According to HSE06@PBE, ordered In0.75Ga0.25Se (P3m1) (-1% biaxial strain parallel to (0001)) has a theoretical band gap of 1.19 eV.
At the HSE06 level, a freestanding sheet of GeScSbTe4 (remark: doubtful: the step to a band edge, which was taken from another method's bands, may not hold here) shows an ionization potential of 3.39 eV.
According to SCAN, WC-type niobium(III) nitride has a density of states within about 0.2 eV of the Fermi level of 0.088 states/eV per atom.
At the B3LYP level, AlIn2As2Sb (P3m1) (remark: doubtful: the run may have ended in a false, metastable or unconverged electronic or spin state) shows a theoretical band gap of 0.42 eV.
At the LDA level, VWSeTe3 (P3m1) shows a magnetic moment of 0.12 μB/atom.
According to GGA-PBEsol, beta-niobium subnitride (P-31m) has a lattice constant a of 5.261 Å, a lattice constant c of 4.944 Å, a density of 8.398 g/cm³ and a mean distance to the nearest neighbour of 2.145 Å. Experiment gives it a = 5.267, c = 4.988 Å (β). Experiment gives Nb2N (hexagonal, P63/mmc) a density of 8.33 g/cm³.
According to LDA, ordered Ga0.5Al0.5Sb (P3m1) has a formation energy of -0.12 eV/atom.
At the GGA-PBEsol level, InBN2 (P3m1) (remark: doubtful) shows a static dielectric constant of 24.4.
According to GGA-PBE, InSc2Y2N5 (R3m) (-4.5% biaxial strain parallel to (11-20)) has a volume of 12.3 Å³/atom.
At the GGA-PBE level, In2GaAlO6 (P-6m2) (remark: doubtful) shows a hole mass (harmonic mean over directions) of 1.931 m_e.
At the EAM (force field) level, ordered W0.5Mo0.5 (Cmmm) (-4.5% biaxial strain parallel to (001)) shows a volume of 15.0 Å³/atom.
According to GGA-PBEsol, ZrGeSi2O8 (C2) (ordered, space group C2, 100% unlike pairs) has a lattice constant a of 7.461 Å, a lattice constant b of 7.430 Å, a lattice constant c of 7.422 Å, a density of 2.809 g/cm³ and a mean distance to the nearest neighbour of 1.665 Å.
At the LDA level, TiMnO2Br2 (Pmm2) shows a magnetic moment of 0.83 μB/atom.
At the MS2 level, Ge2SiN4 (Cc) shows a theoretical smallest direct gap of 3.038 eV.
At the GGA-PBEsol level, AlAgMn6C2 (P4/mmm) shows a formation energy of -0.07 eV/atom.
At the PBE0@PBE level, HfSiO4 (Fmmm) shows a theoretical smallest direct gap of 6.690 eV.
According to GGA-PBEsol, Nb2LiKSe4 (P-3m1) (uniaxially strained by +2% along [11-20]) has a lattice constant a of 3.527 Å, a lattice constant c of 14.74 Å, a density of 5.657 g/cm³, a mean distance to the nearest neighbour of 2.680 Å, a shortest distance from K to its first shell of neighbours of 3.176 Å and a longest distance from K to its first shell of neighbours of 3.593 Å.
According to GFN1-xTB (tight binding), SnWNb2Se8 (Imm2) (remark: doubtful: it relaxed to a cell whose proportions differ from the given one's by over 8%) has a volume of 20.2 Å³/atom.
At the PET-MAD-S 1.6 (machine-learned potential) level, Al2WNbN4 (P3m1) shows a formation energy of -0.96 eV/atom.
According to AM05, brannerite-type cadmium metavanadate (C2/m) (+2% biaxial strain parallel to (010)) has a volume of 12.1 Å³/atom. Measurements on unstrained CdV2O6 (C2/m) find a volume of 12.01 Å³/atom (diffraction).
According to r²SCAN+rVV10, ZnO (F-43m) has a shear modulus (Hill average) of 39.20 GPa, a Young's modulus (Hill average) of 108.4 GPa, an elastic constant C11 of 178.7 GPa, an elastic constant C12 of 141.9 GPa and an elastic constant C44 of 64.65 GPa. When ZnO (P63mc) is measured, the shear modulus is 45.6 GPa (polycrystal, 298 K, density 5700 kg/m3, read from graph) and the Young's modulus is 123 GPa.
At the WC level, CuAl2 (I4/mmm) shows a density of states within about 0.2 eV of the Fermi level of 0.339 states/eV per atom and a mean Fermi velocity of 11.58 10⁵ m/s.
According to r²SCAN, Re4Y2SiGeC2 (Amm2) (-1.2% biaxial strain parallel to (001)) has an energy relative to the unstrained cell of 4.969 meV/atom and a mean in-plane stress, positive in tension of -4.060 GPa.
According to PET-MAD-S 1.6 (machine-learned potential), ScSe (scandium monoselenide) (P63mc) (remark: doubtful: it includes the strain energy of another functional's geometry) has an energy relative to the P-3m1 structure of 293.5 meV/atom.
According to MS2, GaBe2N2Cl (P-6m2) (fixed Be2LuN2Cl cell) (remark: doubtful) has a hole mass (harmonic mean over directions) of 0.867 m_e.
According to r²SCAN, Ge2As2STe4 (Cm) (remark: doubtful: the result may have an error that comes from the set-up or the analysis) has a mean distance from the As site to its first shell of neighbours of 2.916 Å.
According to LDA, a freestanding sheet of MoTaS4 has a density of states within about 0.2 eV of the Fermi level of 0.405 states/eV per atom.
According to PET-OMat-S (machine-learned potential), Pd4Co2Ge2Si (Pm) (remark: without LO-TO splitting) has a highest zone-center phonon of 355 cm-1.
At the MACE-MPA-0 (machine-learned potential) level, La6CdInC2 (P4/mmm) (remark: without LO-TO splitting) shows a highest zone-center phonon of 274 cm-1.
At the PBE+D3(BJ) level, WSSe (P-6m2) (-1% biaxial strain parallel to (0001)) shows an electron effective mass of 0.44 m_e.
According to r²SCAN, SiGeP2O (P21) (+0.5% biaxial strain parallel to (010)) has a lattice constant a of 6.001 Å, a lattice constant b of 5.937 Å, a lattice constant c of 6.076 Å, a density of 3.067 g/cm³, a mean distance to the nearest neighbour of 1.918 Å and a shortest distance from Ge to its first shell of neighbours of 1.828 Å.
At the GGA-PBE level, MnV3CP2 (P-62m) shows a formation energy of -0.67 eV/atom.